Calculated properties

| Compound | Space group | Case | Functional | Remark | Conduction band minimum below the vacuum level [eV] | lab value |
|---|---|---|---|---|---|---|
| PbSnO2 (lead tin oxide) | P4/nmm, no. 129 | 2D sheet, thickness of 2 layers | LDA | - | 2.73 | - |
| Pb3SSeTe(11-20) slab | P3m1, no. 156 | film 8.9 angstroms in thickness | r2SCAN | - | 3.49 | - |
| ε-InSe | - | 2D sheet, thickness of 2 layers | HSE06@PBE | - | 4.37 | InSe (layered, R3m): electron affinity 4.45 eV (few layers) |
| skippenite (Bi2Se2Te) | R-3m | sheet, 2 layers | PBE+D3(BJ) | - | 4.78 | - |
| ordered GaTe0.5Se0.5 | R3m, no. 160 | 2D sheet, thickness of 2 layers | r2SCAN | doubtful | 3.71 | - |
| NaCl-type LiI(110) slab | - | film 6.3 angstroms in thickness | HSE06@PBE | - | 1.99 | LiI (Fm-3m): electron affinity 1.4 eV |
| GaTlGe2Te2 | R3m, no. 160 | 2D sheet, 1L | HSE03 | doubtful | 5.00 | - |
| Sb2S3 | - | 2D sheet | PBE+D3 | - | 5.04 | - |